| Formula | Space group | System | Method | Remark | Atomic volume [A^3/atom] | observed |
|---|---|---|---|---|---|---|
| NiIrFe2 | P4/mmm, No. 123 | - | DFT (PBE) | - | 12.6 | - |
| FeScLa2O6 | Pm, No. 6 | - | PET-OMat-S (machine-learned potential) | - | 15.8 | - |
| MoWS2Se2 | P-6m2, No. 187 | -0.5% biaxial strain in the (0001) plane | GFN1-xTB (tight binding) | doubtful: it relaxed to a cell whose proportions differ from the given one's by over 8% | 18.0 | - |
| Nb5Hf3N8 | Fmm2, No. 42 | +3% biaxial strain in the (001) plane | DFT (PBEsol) | - | 11.2 | - |
| Al4AsSb3 | I-42m, No. 121 | +1.2% biaxial strain in the (001) plane | DFT (PBEsol) | - | 27.9 | - |
| RbVCl3 | P63/mmc | +2.25% biaxial strain in the (0001) plane | MACE-MPA-0 (machine-learned potential) | - | 27.7 | unstrained RbVCl3 (P63/mmc): volume 25.77 Å³/atom (diffraction) |
| InScN2 | R-3m, No. 166 | - | vdW-DF-cx | - | 12.1 | - |
| WTi2CN2 | Imm2, No. 44 | - | DFT (PBE) | - | 10.1 | - |